## Ce2 N2 Se1 [P3̄m1]
r²SCAN results
net spin moment: 0.00 μ_B/atom

## Ca1 In6 Sn2 [Fmmm]
r²SCAN results
fraction of incident solar radiation absorbed by a flat surface: 16 %
plasmonic figure of merit −ε′/ε″ at 633 nm: 1.83
optical reflectivity at a wavelength of 633 nm: 85 %
T_vis (daylight, 10 nm thick film): 18 %
reflectivity difference ΔR between polarisations at λ = 633 nm: 0 points
imaginary part of the interband dielectric function averaged over 800–2500 nm: 83.2

## Cs4PbSF4 [Cm]
r²SCAN results
D_calc: 4.89 g/cm3
energy above the convex hull of competing phases: 53 meV/atom
cohesion energy: 3.57 eV/atom

## Cs3Au3Bi2 [R-3m]
r2SCAN+rVV10 results
average volume per atom: 36.8 Å3/atom

## zinc-blende BP [F-43m]
GW (G0W0@r2SCAN) results
calculated band gap: 2.15 eV
measured: band gap 2.1 eV

## Co1 Si1 Ta4 [P4/mcc]
r2SCAN+rVV10 results
net spin moment: 0.00 μ_B/atom

## Au1 Cs3 Hg1 [R3c]
r²SCAN results
D_calc: 4.47 g/cm3
energy above the convex hull of competing phases: 40 meV/atom
cohesion energy: 1.40 eV/atom
density of states at the Fermi energy: 0.40 per eV per atom

## F1 O2 Rb1 Se1 [Cm]
r²SCAN results
D_calc: 3.89 g/cm3
energy above the convex hull of competing phases: 6 meV/atom
cohesion energy: 3.62 eV/atom

## Ru3B4 [P63/mmc]
r²SCAN results
line resistivity at 8 nm linewidth and 300 K (square cross-section, r2SCAN): 11.3 micro-ohm cm

## Au2 Ge1 Se4 Sr1 [I222]
r2SCAN+rVV10 results
D_calc: 6.84 g/cm3
cohesion energy: 3.76 eV/atom

## Br5 Hf2 Se1 [Cm]
rev-vdW-DF2 results
net spin moment: 0.00 μ_B/atom

## LaH [Fm-3m]
r2SCAN+rVV10 results
average volume per atom: 17.9 Å3/atom

## Pd3 Sr1 Zn2 [P6/mmm]
r²SCAN results
ρel-ph (T = 300 K, lowest-resistivity direction): 3.52 micro-ohm cm
ρ_max/ρ_min over crystal directions: 4.73
phonon-limited resistivity at 77 K from the Ziman formula (r2SCAN): 1.39 micro-ohm cm
temperature coefficient of the phonon-limited resistivity at 300 K in r2SCAN: 0.351 % per K
electron transport lifetime τtr at 300 K (Drude model, r2SCAN): 23.8 fs
plasma energy ħω_p (r2SCAN): 5.26 eV

## strontium hydride bromide [P4/nmm]
HSE06 results
calculated band gap: 4.86 eV

## K2Sn2O3 [I213]
r2SCAN+rVV10 with independent particles and HSE06's gap, where absorption reaches 1 per μm results
remark: by direct transitions alone, 0.05 eV above the indirect gap
photon energy at which the absorption coefficient reaches 1 μm⁻¹: 1.80 eV

## cubic perovskite strontium chromite
r2SCAN+U results
calculated band gap: 0.00 eV

## B1 S2 Ta2 [P3̄m1], wavelength: 633, thickness: 10
r2SCAN, from the optical spectrum results
intraband plasma frequency: 4.13 eV

## Bi2GaReO8 [Pm]
r²SCAN results
calculated band gap: 2.62 eV

## K1 O9 V1 W2 [Cmm2]
r²SCAN results
average volume per atom: 13.8 Å3/atom

## Au2 Cd1 [Immm]
r²SCAN results
formation energy: -0.16 eV/atom

## Ge2SCl2 [Cmcm], start: r²SCAN
derived from G0W0@r2SCAN results
calculated G0W0 bandgap mismatch relative to a target of 1.7 eV: 0.00 eV

## K1 Na1 S2 Te1 [Pmn2₁]
r²SCAN results
formation energy: -0.85 eV/atom

## B1 K1 Na2 P2 [P4₂/mnm]
DD-RSH-CAM results
calculated band gap: 3.44 eV

## cesium strontium trifluoride [I4/mcm]
r2SCAN+rVV10 results
formation energy: -3.72 eV/atom